GGA-PBEsol predicts that TaNb2N3 in Cm has a calculated E_gap of 0.00 eV. rMGGAC predicts that As2OSeS in P1 has a calculated E_gap of 1.35 eV. HSE gives K2HfF4BrCl in Cm a calculated E_gap of 6.74 eV. LDA predicts that CdAl4As4S in R3m (+1.5% (0001) biaxial strain, out-of-plane dimension fixed) has a calculated E_gap of 1.38 eV. Experimentally, Li2O (Fm-3m) has a band gap of 8.0 eV. HSE gives alpha-Li2O a calculated E_gap of 6.66 eV. GGA-PBEsol gives CdAl4O7 in C2/c a calculated E_gap of 3.23 eV. HSE12s+SOC predicts that W2N in P63/mmc has a calculated E_gap of 0.00 eV. Experiment gives unstrained SiC (3C, F-43m) a band gap of 2.2 eV (bulk). HSE gives 3C-SiC (sheared by +0.75% between the [110] and [001] axes) a calculated E_gap of 2.33 eV. HSE gives BaSrBiSbO6 in Cm a calculated E_gap of 3.02 eV. When SrZnO2 (Pnma) is measured, the band gap is 3.95 eV (nanostructure, optical absorption edge). vdW-DF2 gives SrZnO2 in R-3m a calculated E_gap of 1.86 eV. rev-vdW-DF2 gives Ta5VCN5 in P3m1 a calculated E_gap of 0.00 eV. HSE06+D3(BJ) predicts that Zr3SeTe5 in P3m1 (+1.6% (0001) biaxial strain, out-of-plane dimension fixed) has a calculated E_gap of 0.00 eV. HSE predicts that Cu3Si in Pm-3m (in the unit cell of Ni3Si) has a calculated E_gap of 0.00 eV. TM gives Y2Al2Se in R-3m a calculated E_gap of 0.00 eV. LDA predicts that MgBiS2I in C2/m has a calculated E_gap of 1.58 eV. When unstrained VB2 (P6/mmm) is measured, the band gap is 0 eV (a metal, no gap). HSE gives VB2 in R-3m (+1.6% [0001] uniaxial strain, lateral dimensions fixed) a calculated E_gap of 0.00 eV. HSE predicts that CaHgZn2Te4 in I-4 has a calculated E_gap of 1.54 eV. Measurements on Ba2BiTaO6 (R-3) find a band gap of 3.2 eV (film, 40 nm, optical absorption). DD-RSH-CAM gives Ba2BiTaO6 in C2/m a calculated E_gap of 4.25 eV. r2SCAN+D3(BJ)-ATM predicts that ZrSn2S3Se3 in P3m1 (-0.75% [11-20] uniaxial strain) has a calculated E_gap of 0.80 eV. rMS-RPBEl gives TiZnIn2 in P4/mmm a calculated E_gap of 0.00 eV. rVV10 gives Ga2SiGeTe2 in Cm a calculated E_gap of 0.15 eV. MN15-L gives MgZr3N in Pmmm (-1.2% uniaxial strain along [100]) a calculated E_gap of 0.00 eV. BEEF-vdW predicts that TiAg2In in P2/m has a calculated E_gap of 0.00 eV. HSE gives ordered ZrSe0.5S0.5 in Imma a calculated E_gap of 0.00 eV. DD-r2SCANH predicts that Mg2CdZnSe4 in Cm (-0.8% equibiaxial strain in (001)) has a calculated E_gap of 3.24 eV. HSE predicts that Ge2BiSbSe5 in Cm has a calculated E_gap of 0.36 eV. r2SCAN0 predicts that Cd4SSeTe2 in Amm2 has a calculated E_gap of 2.25 eV. HLE17 predicts that ordered Cd0.5Hg0.5S in R3m has a calculated E_gap of 1.10 eV. HSEsol predicts that Cd3SnSe4 in I-42m (-2% [100] uniaxial strain) has a calculated E_gap of 1.48 eV. DD-PBE0 predicts that BBr3 in P63/m has a calculated E_gap of 6.99 eV. HSE predicts that FrFeF6 in R-3 (in the unit cell of FrOsF6) has a calculated E_gap of 4.16 eV. HISS gives CsYS2 in P63/mmc a calculated E_gap of 3.61 eV.